DFT results

At the HSE12s level, HfTeH2 in R3m shows a calculated bandgap of 0.77 eV.

At the PET-OMAD-S (machine-learned potential) level, anti-NiAs-type niobium nitride (at a pressure of 5 GPa) shows a volume of 10.3 Å³ per atom. When NbN (P63/mmc) at ambient pressure is measured, the volume is 10.55 Å³/atom (diffraction).

At the DFT-r2SCAN level, IrNi2InB in P4/mmm, #123 shows a formation energy of -0.21 eV/atom.

According to DFT (LDA), NaKSe in P4/nmm, #129 has a direction-averaged hole mass m_h (harmonic mean) of 1.472 m0.

According to DFT-HSE06, chalcopyrite silver aluminum selenide in I-42d, #122 has a volume of 24.8 Å³ per atom. When it is measured, the volume is 23.83 Å³/atom (diffraction).

At the vdW-DF level, La3CuN3 in P4/mmm, #123 shows a density of states within about 0.2 eV of the Fermi energy of 0.265 states/eV per atom.

At the DFT-r2SCAN level, LaGd2In3 in P4/mmm, #123 shows a minimum optical phonon frequency ω_min at the Γ point (imaginary modes negative) of 55.31 cm^-1.

At the DFT-PBEsol level, V4In3 in P6/mmm, #191 (remark: not the ground state; doubtful) shows a density ρ of 7.652 g/cc, a length of lattice vector a of 5.412 angstrom, a c of 4.689 angstrom and an average distance from the V site to the atoms in its nearest-neighbour shell of 2.975 angstrom.

According to DFT-r2SCAN, Tl2HSeBr in P21/m, #11 (+1.2% biaxial strain parallel to (001)) has a maximum first-shell Br–neighbour separation r_max of 3.165 angstrom and an out-of-plane strain ε_⊥ for the (001) orientation of -1.223 %.

According to SCAN+rVV10, VZn3 in P63/mmc, #194 (remark: doubtful) has a near-E_F spin polarization of -2.57 %.

At the PBEsol+D3(BJ) level, SrLaAgS3 in C2/m, #12 (remark: doubtful: it includes the strain energy of another functional's geometry) shows a formation energy of -1.83 eV/atom.

According to HSE06+D3, NbSe2H in R3m, #160 has a frequency of the highest optical mode at Γ in the computed cell of 1339 cm^-1.

According to DFT-r2SCAN, InGaN2 in Cm has a volume of 13.4 Å³ per atom.

According to DFT-PBEsol, barium antimonate in P-31m, #162 has a formation energy of -2.02 eV/atom.

According to DFT-PBEsol, SrZnAsH in P3m1, #156 has a direction-averaged hole mass m_h (harmonic mean) of 0.320 m0, a Voigt–Reuss–Hill shear modulus of 40.28 GPa, a VRH-averaged elastic modulus E of 97.61 GPa, an elastic modulus C11 of 139.7 GPa and an elastic modulus C12 of 42.46 GPa.

At the DFT-r2SCAN level, Rb2HgSnTe4 in I-42m, #121 shows a formation energy of -0.54 eV/atom.